DFT results

Measurements on Pb1 Se2 Ta1 (P-6m2) find a volume of 23.96 Å³/atom (diffraction).
Task: estimate the PBE result for Pb1 Se2 Ta1 (space group P-6m2).
Answer: V/N 24.9 A^3/atom

Q: What does PET-OMAD-S (machine-learned potential) give for ordered In0.125Al0.875N (space group Cm)?
A: The V/N is 11.0 A^3/atom.

Q: What does PBE give for ordered PbZr0.5Ti0.5O3 (space group P4/mmm) (at 6 GPa)?
A: The V/N is 13.2 A^3/atom.

When TiO2 (P42/mnm) is measured, the volume is 10.38 Å³/atom (diffraction).
Task: estimate the PBEsol result for rutile titanium dioxide (space group P42/mnm).
Answer: V/N 10.3 A^3/atom

Task: estimate the PBEsol result for ordered Si0.5Ge2.5N4 (space group Pm) (-0.5% uniaxial strain along [010]).
Answer: V/N 12.0 A^3/atom

Task: estimate the PBE+D3(BJ) result for Hf1 S1 Se3 V1 (space group P3m1) (+1% uniaxial strain along [11-20]).
Answer: V/N 21.1 A^3/atom

Q: What does PBEsol give for Ge1 V1 Zn2 (space group P4/mmm)?
A: The V/N is 13.8 A^3/atom.

Task: estimate the SevenNet-l3i5+D3(BJ) (machine-learned potential) result for ordered In0.75Ga0.125Al0.125N (space group Pm).
Answer: V/N 14.5 A^3/atom

Task: estimate the r2SCAN result for Si4GeC3 (space group P-43m) (-1% uniaxial strain along [111]).
Answer: V/N 12.6 A^3/atom

Task: estimate the PBE result for CuPt-ordered InGaAs2 (space group R3m).
Answer: V/N 26.7 A^3/atom

Q: What does PET-MAD-S 1.6 (machine-learned potential) give for Co3 Ge2 Pt1 Si2 (space group Pm)?
A: The V/N is 13.0 A^3/atom.

Measurements on GaAs (F-43m) find a volume of 22.59 Å³/atom (diffraction).
Task: estimate the PW91 result for gallium arsenide (GaAs) (space group P63/mmc).
Answer: V/N 19.9 A^3/atom

Task: estimate the r2SCAN result for InAlN2 (space group Pna21) (-1% uniaxial strain along [010]).
Answer: V/N 12.7 A^3/atom

Q: What does PBE+D3(BJ) give for ordered AlTe0.5Se0.25S0.25 (space group P3m1)?
A: The V/N is 26.6 A^3/atom.

Q: What does r2SCAN give for Nb1 W1 (space group Cmmm)?
A: The V/N is 16.8 A^3/atom.

Q: What does PBE give for Ca3 Ge4 Ni4 (space group I-43m)?
A: The V/N is 18.0 A^3/atom.

When SrS (Fm-3m) is measured, the volume is 27.14 Å³/atom (diffraction).
Q: What does rSCAN give for rock-salt strontium sulfide?
A: The V/N is 27.5 A^3/atom.

Q: What does LDA give for Hf2 N6 Nb3 Ti1 (space group P3m1) (-1.5% uniaxial strain along [11-20])?
A: The V/N is 10.4 A^3/atom.

Task: estimate the LDA result for ordered ZnS0.4Se0.2Te0.4 (space group Imm2).
Answer: V/N 22.6 A^3/atom

Q: What does MACE-MPA-0 (machine-learned potential) give for Zr4TaC5 (space group I4/mmm)?
A: The V/N is 12.7 A^3/atom.

When BN (P63/mmc) is measured, the volume is 9.04 Å³/atom (diffraction).
Q: What does rev-vdW-DF2 give for h-boron nitride (space group P63/mmc)?
A: The V/N is 9.0 A^3/atom.

When K2Te (Fm-3m) at ambient pressure is measured, the volume is 46.50 Å³/atom (diffraction).
Task: estimate the PBE result for antifluorite potassium telluride (at 2 GPa).
Answer: V/N 41.5 A^3/atom

Experiment gives NiSi (Pnma) a volume of 12.09 Å³/atom (diffraction).
Task: estimate the PBEsol result for nickel monosilicide (NiSi) (space group F-43m).
Answer: V/N 16.4 A^3/atom

Q: What does PBEsol give for Sn3Si7 (space group R3m) (-1.6% biaxial strain in the (0001) plane)?
A: The V/N is 23.5 A^3/atom.

Q: What does MACE-MPA-0 (machine-learned potential) give for Al1 Ni4 Ti1 (space group F-43m)?
A: The V/N is 12.3 A^3/atom.

Task: estimate the SevenNet-0 (machine-learned potential) result for O4 Ta1 Ti1 (space group Cmmm).
Answer: V/N 11.5 A^3/atom

In experiments on GaTe (C2/m), the volume is 29.94 Å³/atom (diffraction).
Task: estimate the PET-MAD-S 1.6+D3(BJ) (machine-learned potential) result for gallium telluride (GaTe) (space group R3m).
Answer: V/N 30.3 A^3/atom

Task: estimate the r2SCAN result for Au1 Bi1 Se1 Te1 (space group R3m).
Answer: V/N 26.4 A^3/atom

Q: What does MACE-MPA-0 (machine-learned potential) give for Zr2RhAuSn2 (space group R3m)?
A: The V/N is 22.3 A^3/atom.

Q: What does PBE+D3(BJ) give for Al3 As2 B3 N4 (space group P3m1) (remark: doubtful: the cell may not be fully relaxed)?
A: The V/N is 16.4 A^3/atom.

Q: What does PET-MAD-S 1.6 (machine-learned potential) give for As1 Ga6 P5 (space group P-4m2) (+1% uniaxial strain along [100])?
A: The V/N is 20.7 A^3/atom.

Measurements on MnSi (P213) find a volume of 11.82 Å³/atom (diffraction).
Q: What does LDA give for manganese monosilicide (MnSi) (space group Pm-3m)?
A: The V/N is 10.4 A^3/atom.